DFT results

We ran r²SCAN on silica (SiO2) (#12) and found that its average volume per atom is 19 Å³/atom. In the lab, SiO2 (C2/m) shows a volume of 19.57 Å³/atom (30 K, diffraction). We ran r²SCAN on Gd3TaO7 (#63) and found that its average volume per atom is 14 Å³/atom. When fluorite thorium dioxide is calculated with r²SCAN, the average volume per atom is 15 Å³/atom. Experimentally, ThO2 (Fm-3m) has a volume of 14.63 Å³/atom (diffraction). We ran r²SCAN on C15 YIr2 and found that its average volume per atom is 18 Å³/atom. When YIr2 (Fd-3m) is measured, the volume is 17.75 Å³/atom (diffraction). When Pd2SeI2 (I41/amd) is calculated with optB86b-vdW, the average volume per atom is 34 Å³/atom. We ran r2SCAN+U on CrHfF6 (#139) and found that its average volume per atom is 17 Å³/atom. We ran r²SCAN on ThIr3Ga2 (#191) and found that its average volume per atom is 17 Å³/atom. When Li4MgN2 (#71) is calculated with r²SCAN, the average volume per atom is 14 Å³/atom. When HgC4H10S2 (#15) is calculated with r2SCAN+D4, the average volume per atom is 11 Å³/atom. In the lab, HgC4H10S2 (C2/c) shows a volume of 11.49 Å³/atom (294 K, diffraction). When LaRuSi2 (#11) is calculated with r²SCAN, the average volume per atom is 19 Å³/atom. When Lu4CoGe8 (#25) is calculated with r²SCAN, the average volume per atom is 19 Å³/atom. We ran r2SCAN+U on CrTiSbO6 (#102) and found that its average volume per atom is 11 Å³/atom. We ran r²SCAN on Sr2NiNbO6 (#225) and found that its average volume per atom is 12 Å³/atom. We ran r²SCAN on Mg3AlN (#221) and found that its average volume per atom is 16 Å³/atom. We ran r²SCAN on La4Zn2O (Pbam) and found that its average volume per atom is 28 Å³/atom. We ran r²SCAN on Ti2N (P-31m) and found that its average volume per atom is 12 Å³/atom. Measurements on Ti2N (I41/amd) find a volume of 12.58 Å³/atom (diffraction). When Zr4InC3 (#194) is calculated with r²SCAN, the average volume per atom is 16 Å³/atom. We ran r²SCAN on alpha-sodium antimony disulfide and found that its average volume per atom is 24 Å³/atom. In the lab, NaSbS2 (P-1) shows a volume of 23.95 Å³/atom (diffraction). We ran r²SCAN on Fe3Al2 (R-3m) and found that its average volume per atom is 14 Å³/atom. We ran r²SCAN on CoAuSe4 (#10) and found that its average volume per atom is 21 Å³/atom. When (NH4)2Ni(H2P2O7)2·2H2O (#2) is calculated with r2SCAN+U+rVV10, the average volume per atom is 9 Å³/atom. When it is measured, the volume is 9.62 Å³/atom (301 K, diffraction). We ran r²SCAN on V5Co (#65) and found that its average volume per atom is 13 Å³/atom. We ran r2SCAN+rVV10 on KTi3Bi5 (#191) and found that its average volume per atom is 29 Å³/atom. We ran r²SCAN on CuScSeS (#156) and found that its average volume per atom is 20 Å³/atom. When CsHgTe (#71) is calculated with r2SCAN+rVV10, the average volume per atom is 40 Å³/atom. We ran r²SCAN on GeSi2O6 (#5) and found that its average volume per atom is 13 Å³/atom. We ran HSE06 on PtSi3P2 (#1) and found that its average volume per atom is 17 Å³/atom. When Sr2CrOsO6 (R-3) is calculated with r²SCAN, the average volume per atom is 12 Å³/atom. We ran r²SCAN on gallium (Ga) (#225) (spin-paired calculation) and found that its average volume per atom is 18 Å³/atom. As measured, Ga (Cmcm) has a volume of 18.68 Å³/atom (257 K, diffraction). When rubidium thulium double tungstate (RbTmW2O8) (#164) is calculated with HSE06, the average volume per atom is 20 Å³/atom. When Mg2Co5GeB2 (#127) is calculated with r²SCAN, the average volume per atom is 11 Å³/atom. We ran r²SCAN on Zn2TeS (#122) and found that its average volume per atom is 24 Å³/atom.